{"compound": "trigonal Na2Ag4SeS2", "space_group": "P3m1", "method": "r²SCAN", "density [g/cc]": 5.31, "energy relative to competing phases [meV per atom]": 30, "atomisation energy per atom [eV/atom]": 2.98}
{"compound": "monoclinic LiFeF4", "space_group": "P2/c", "method": "r²SCAN", "volume [Å^3/atom]": 12}
{"compound": "orthorhombic AgCuF7", "space_group": "Imma", "method": "PBE", "density [g/cc]": 3.55, "energy relative to competing phases [meV per atom]": 15, "atomisation energy per atom [eV/atom]": 2.60, "N(EF) [per eV per atom]": 0.53}
{"compound": "monoclinic Al2Se3", "space_group": "Cc", "method": "HSEsol", "formation energy per atom [eV/atom]": -1.0, "observed": "formation enthalpy = -566.8 kJ/mol (powder, 298 K, tabulated standard enthalpy of formation)"}
{"compound": "monoclinic TlSbF6", "space_group": "C2", "method": "HSE06", "calculated smallest direct band-gap energy Eg,dir [eV]": 5.68}
{"compound": "Rb2Mg(TeO3)2", "space_group": "R-3m", "method": "r2SCAN+rVV10", "bulk modulus B [GPa]": 55}
{"compound": "tetragonal Cd4MnTe5", "space_group": "I-4", "method": "r2SCAN+rVV10", "total magnetic moment per atom [μB/atom]": 0.0}
{"compound": "rhombohedral Cr2Se3", "space_group": "R-3c", "method": "r²SCAN", "density [g/cc]": 5.65, "energy relative to competing phases [meV per atom]": 17, "atomisation energy per atom [eV/atom]": 3.73, "observed": "Cr2Se3 (M (monoclinic, I2/m), C2/m): density = 5.8 g/cm³; Cr2Se3 (phase not stated): cohesive energy = 3.47 eV per atom (heats of formation)"}